Calculated properties

crystal & space group & case & theory & remark & result & experiment \\
\hline
Si5C2Ge3 & Cm & - & PBEsol & - & N(E) within ~0.4 eV of E$_F$ 0.124 states/eV per atom & - \\
Sn$_2$Si$_3$Ge$_4$C & P3m1 & - & PBE & - & N(E) within ~0.4 eV of E$_F$ 0.205 states/eV per atom & - \\
Nb2S3Se & P3m1 & neutral S-on-Se antisite (site 1 of 2), 36-atom cell & GFN1-xTB (tight binding) & - & N(E) within ~0.4 eV of E$_F$ 0.972 states/eV per atom & - \\
AgPb & Pm$\bar{3}$m & Va$_{\mathrm{Ag}}^{×}$, 32-atom supercell & LDA & - & N(E) within ~0.4 eV of E$_F$ 0.398 states/eV per atom & - \\
Ru$_2$PSb & Pmn2$_1$ & - & PBE & - & N(E) within ~0.4 eV of E$_F$ 0.586 states/eV per atom & - \\
Hf$_4$ZrN$_5$ & Cm & Va$_{\mathrm{Hf}}^{×}$ (site 1 of 4), 30-atom supercell & PBEsol & - & N(E) within ~0.4 eV of E$_F$ 0.303 states/eV per atom & - \\
TiNi2Al3 & P-3m1 & neutral Al vacancy (next to 6 Al and 6 Ni), 24-atom cell & RPBE & - & N(E) within ~0.4 eV of E$_F$ 0.761 states/eV per atom & - \\
CuInAl & Amm2 & - & r²SCAN & - & N(E) within ~0.4 eV of E$_F$ 0.323 states/eV per atom & - \\
NiAg$_2$Al$_3$ & P4/mmm & - & PBE & - & N(E) within ~0.4 eV of E$_F$ 0.282 states/eV per atom & - \\
AlB2-type MnB2 & P6/mmm & - & PBEsol & - & N(E) within ~0.4 eV of E$_F$ 0.270 states/eV per atom; max. atomic spin moment m$_s$ 2.178 μB & ordered moment = 2.6 μB (powder, for Mn, neutron diffraction) \\
Hf$_2$Ti$_6$CN$_7$ & I4/mmm & Va$_{\mathrm{Hf}}^{×}$, 32-atom supercell & LDA & - & N(E) within ~0.4 eV of E$_F$ 0.338 states/eV per atom & - \\
W$_3$Mo & R$\bar{3}$m & +1% biaxial strain in the (0001) plane ({111} of the parent cubic lattice) & optB86b-vdW & doubtful & N(E) within ~0.4 eV of E$_F$ 0.530 states/eV per atom & - \\
2H-tantalum(IV) selenide & - & - & r2SCAN+D3(BJ) & doubtful & N(E) within ~0.4 eV of E$_F$ 0.623 states/eV per atom & - \\
Ta2WSi6 & C222 & Sn substituting for Si (next to 9 Si, 2 Ta and 3 W), 16.7% Sn & r²SCAN & - & N(E) within ~0.4 eV of E$_F$ 0.242 states/eV per atom & - \\
Y2Th6P15Cl & Cm & - & r2SCAN+SOC & doubtful: the average over energy may be far from the value at the Fermi level itself, and can even change the other way & N(E) within ~0.4 eV of E$_F$ 0.149 states/eV per atom & - \\
W$_2$AlN & P6$_3$/mmc & Va$_{\mathrm{W}}^{×}$, 32-atom supercell & PBEsol & - & N(E) within ~0.4 eV of E$_F$ 0.561 states/eV per atom & - \\
NbSiC$_2$ & P6$_3$mc & Ta$_{\mathrm{Nb}}$, sublattice concentration 1/8 & LDA & - & N(E) within ~0.4 eV of E$_F$ 0.381 states/eV per atom & - \\
HfTa$_2$ZrSi$_4$ & Pmm2 & Va$_{\mathrm{Hf}}^{×}$, 32-atom supercell & r²SCAN & - & N(E) within ~0.4 eV of E$_F$ 0.494 states/eV per atom & - \\
TiNbAl6 & C2/m & - & PBEsol & - & N(E) within ~0.4 eV of E$_F$ 0.322 states/eV per atom & - \\
HfNb$_2$VC$_4$ & R3m & Va$_{\mathrm{V}}^{×}$, 32-atom supercell & PBE & - & N(E) within ~0.4 eV of E$_F$ 0.342 states/eV per atom & - \\
Ti2CO & R-3m & neutral C vacancy, 28-atom cell & PBEsol & - & N(E) within ~0.4 eV of E$_F$ 0.489 states/eV per atom & - \\
HfMoN$_2$ & P$\bar{6}$m2 & - & PBEsol & - & N(E) within ~0.4 eV of E$_F$ 0.533 states/eV per atom & - \\
HfN (hafnium(III) nitride) & Fm$\bar{3}$m & Ti$_{\mathrm{Hf}}$, sublattice concentration 1/16 & PBE & - & N(E) within ~0.4 eV of E$_F$ 0.285 states/eV per atom & - \\
CeB$_2$C$_2$ & P4/mbm & - & PBE & doubtful & N(E) within ~0.4 eV of E$_F$ 0.851 states/eV per atom; DOS spin polarization near E$_F$ 50.85 % & - \\
Zn$_2$Al$_5$ & C2/m & Ga$_{\mathrm{Zn}}$, sublattice concentration 1/10 & PBE & doubtful & N(E) within ~0.4 eV of E$_F$ 0.361 states/eV per atom & - \\
La$_2$CoIn$_8$ & P4/mmm & Pb$_{\mathrm{In}}$ (site 3 of 3), 6.25% Pb-doped & LDA & - & N(E) within ~0.4 eV of E$_F$ 0.478 states/eV per atom & - \\
C14 CaMg$_2$ & - & Va$_{\mathrm{Mg}}^{×}$ (6-fold site), 36-atom supercell & LDA & - & N(E) within ~0.4 eV of E$_F$ 0.702 states/eV per atom & - \\
Li$_5$TiNAs$_2$ & P4/mmm & - & r²SCAN & - & N(E) within ~0.4 eV of E$_F$ 0.134 states/eV per atom & - \\
In$_3$GaSe$_3$S$_3$ & P1 & - & PBE & doubtful & N(E) within ~0.4 eV of E$_F$ 0.031 states/eV per atom & - \\
In2Al2N3P & Pmm2 & Zn substituting for Al (next to 2 N), 1 in 8 & PBEsol & - & N(E) within ~0.4 eV of E$_F$ 0.092 states/eV per atom & - \\
Ge7C & P-43m & neutral C vacancy, 32-atom cell & BLYP & - & N(E) within ~0.4 eV of E$_F$ 0.282 states/eV per atom & - \\
ZrScHg$_6$ & P$\bar{6}$m2 & - & vdW-DF & - & N(E) within ~0.4 eV of E$_F$ 0.541 states/eV per atom & - \\